Simulation summary

* Bi<sub>3</sub>Br<sub>3</sub>Ga (Pm-3m): r2SCAN volume 32 Å³/atom
* InGaZnO4 (Cm): PBEsol volume 12 Å³/atom
* AlGa2SbAs2 (P3m1): PET-OMAD-S (machine-learned potential) volume 25 Å³/atom
* CoMn (P-6m2): SevenNet-l3i5 (machine-learned potential) volume 10 Å³/atom
* GeSi<sub>3</sub>TaTi (C2): PET-OMat-S (machine-learned potential) volume 15 Å³/atom
* Pb<sub>3</sub>S<sub>2</sub>SnTe<sub>2</sub> (P4/mmm): MACE-MPA-0 (machine-learned potential) volume 31 Å³/atom
* AlGaP<sub>2</sub> (R3m): PBEsol volume 20 Å³/atom
* As<sub>3</sub>BiMg<sub>6</sub> (R-3m): PBEsol volume 25 Å³/atom
* Si: PBEsol volume 20 Å³/atom [experiment: volume 20.02 Å³/atom (diffraction)]
* Ge<sub>2</sub>Hf<sub>3</sub>O<sub>16</sub>Si<sub>2</sub>Sn (Pmm2): MACE-MPA-0 (machine-learned potential) volume 11 Å³/atom
* Al<sub>5</sub>As<sub>2</sub>Ga<sub>2</sub>InP<sub>6</sub> (P1): GFN1-xTB (tight binding) volume 22 Å³/atom
* Bi<sub>3</sub>Fe<sub>4</sub>SbV<sub>4</sub> (P-43m): SevenNet-0 (machine-learned potential) volume 17 Å³/atom